## Mn(OH)₂ (#19)
GGA-PBE results
largest atom-resolved magnetic moment: 3.86 Bohr magnetons
magnetisation μ_0M: 0.00 T
lowest energy among non-FM spin configurations, referenced to FM: -135.2 meV per magnetic atom
measured: Mn(OH)2 (P-3m1): ordered moment = 4.95 μB (powder, for Mn, low-temperature magnetic structure determination)

## L12 Mn₃Ge
GGA-PBE results
largest atom-resolved magnetic moment: 2.84 Bohr magnetons
magnetisation μ_0M: 0.34 T
absolute spin polarisation at the Fermi level: 10 %
lowest energy among non-FM spin configurations, referenced to FM: -59 meV per magnetic atom
measured: ordered moment = 0.87 μB (powder, for Mn, saturation magnetisation per Mn); Mn3Ge (D0_22, I4/mmm): saturation magnetisation = 0.09 T (298 K)

## PrFe2SiC (Cmcm)
GGA-PBE results
remark: 4f moments left out
largest atom-resolved magnetic moment: 0.79 Bohr magnetons
magnetisation μ_0M: 0.00 T
absolute spin polarisation at the Fermi level: 0.0 %
lowest energy among non-FM spin configurations, referenced to FM: -7 meV per magnetic atom

## Y₂CoTiO₆ (#14)
r2SCAN+U results
largest atom-resolved magnetic moment: 2.52 Bohr magnetons
magnetisation μ_0M: 0.00 T
lowest energy among non-FM spin configurations, referenced to FM: -73 meV per magnetic atom

## K₂Ti₃F₁₀ (#139)
r2SCAN+U results
largest atom-resolved magnetic moment: 1.34 Bohr magnetons
magnetisation μ_0M: 0.00 T
lowest energy among non-FM spin configurations, referenced to FM: -16 meV per magnetic atom

## CoVO₄ (#5)
r2SCAN+U results
largest atom-resolved magnetic moment: 2.84 Bohr magnetons
magnetisation μ_0M: 0.00 T
lowest energy among non-FM spin configurations, referenced to FM: -11 meV per magnetic atom

## Cr₃F₇ (#12)
r2SCAN+U results
largest atom-resolved magnetic moment: 2.92 Bohr magnetons
magnetisation μ_0M: 0.00 T
lowest energy among non-FM spin configurations, referenced to FM: -71.4 meV per magnetic atom

## TlFeO2 (R-3c)
r²SCAN results
largest atom-resolved magnetic moment: 3.49 Bohr magnetons
magnetisation μ_0M: 0.00 T
lowest energy among non-FM spin configurations, referenced to FM: -443 meV per magnetic atom

## LiMnPO₄·3H₂O (#143)
r2SCAN+U+rVV10 results
remark: the magnetic order is undecided
largest atom-resolved magnetic moment: 4.28 Bohr magnetons
magnetisation μ_0M: 0.00 T
lowest energy among non-FM spin configurations, referenced to FM: 0.0 meV per magnetic atom

## Ti₅Mn₇H₃ (#143)
r²SCAN results
largest atom-resolved magnetic moment: 2.95 Bohr magnetons
magnetisation μ_0M: 0.58 T
absolute spin polarisation at the Fermi level: 6 %

## RbVCl₃ (#194)
r2SCAN+rVV10 results
largest atom-resolved magnetic moment: 2.36 Bohr magnetons
magnetisation μ_0M: 0.00 T
lowest energy among non-FM spin configurations, referenced to FM: -173 meV per magnetic atom
measured: ordered moment = 2.3 μB (for V, extrapolated to 0 K)

## Cs₃Cm₂Br₉ (#164)
r2SCAN+rVV10 results
largest atom-resolved magnetic moment: 6.68 Bohr magnetons
magnetisation μ_0M: 0.00 T
lowest energy among non-FM spin configurations, referenced to FM: -1 meV per magnetic atom

## CaIrO₄ (#13)
r²SCAN results
largest atom-resolved magnetic moment: 0.86 Bohr magnetons
magnetisation μ_0M: 0.00 T
lowest energy among non-FM spin configurations, referenced to FM: -225 meV per magnetic atom

## CoBeB (P-62m)
r²SCAN results
largest atom-resolved magnetic moment: 0.87 Bohr magnetons
magnetisation μ_0M: 0.00 T
absolute spin polarisation at the Fermi level: 0.0 %
lowest energy among non-FM spin configurations, referenced to FM: -8 meV per magnetic atom

## EuBeF₄ (#88)
r²SCAN results
remark: the magnetic order is undecided
largest atom-resolved magnetic moment: 6.79 Bohr magnetons
magnetisation μ_0M: 1.10 T
lowest energy among non-FM spin configurations, referenced to FM: 0.0 meV per magnetic atom

## LuCmO₃ (#62)
r²SCAN results
largest atom-resolved magnetic moment: 6.34 Bohr magnetons
magnetisation μ_0M: 0.00 T
lowest energy among non-FM spin configurations, referenced to FM: -9 meV per magnetic atom

## CsLiMnSe2 (I-4m2)
r2SCAN+rVV10 results
largest atom-resolved magnetic moment: 4.20 Bohr magnetons
magnetisation μ_0M: 0.00 T
lowest energy among non-FM spin configurations, referenced to FM: -101.9 meV per magnetic atom

## SrCoO₂ (#62)
r2SCAN+U results
largest atom-resolved magnetic moment: 2.41 Bohr magnetons
magnetisation μ_0M: 0.00 T
lowest energy among non-FM spin configurations, referenced to FM: -75 meV per magnetic atom

## LiNiMn₂F₇ (#2)
r2SCAN+U results
largest atom-resolved magnetic moment: 4.22 Bohr magnetons
magnetisation μ_0M: 0.71 T
lowest energy among non-FM spin configurations, referenced to FM: -18 meV per magnetic atom

## EuPt2Si2 (P4/nmm)
r²SCAN results
largest atom-resolved magnetic moment: 6.70 Bohr magnetons
magnetisation μ_0M: 0.00 T
absolute spin polarisation at the Fermi level: 0.0 %
lowest energy among non-FM spin configurations, referenced to FM: -9 meV per magnetic atom

## EuCuP (P63/mmc)
r²SCAN results
largest atom-resolved magnetic moment: 6.79 Bohr magnetons
magnetisation μ_0M: 1.40 T
absolute spin polarisation at the Fermi level: 96 %
lowest energy among non-FM spin configurations, referenced to FM: 19 meV per magnetic atom

## LiRuO3 (R3c)
r²SCAN results
largest atom-resolved magnetic moment: 1.27 Bohr magnetons
magnetisation μ_0M: 0.00 T
lowest energy among non-FM spin configurations, referenced to FM: -220 meV per magnetic atom

## Cs₂MnFe(CN)₆ (#225)
r2SCAN+rVV10 results
largest atom-resolved magnetic moment: 4.19 Bohr magnetons
magnetisation μ_0M: 0.20 T
lowest energy among non-FM spin configurations, referenced to FM: 1 meV per magnetic atom

## Y2Fe (I4/mcm)
GGA-PBE results
largest atom-resolved magnetic moment: 1.76 Bohr magnetons
magnetisation μ_0M: 0.00 T
absolute spin polarisation at the Fermi level: 0.0 %
lowest energy among non-FM spin configurations, referenced to FM: -15 meV per magnetic atom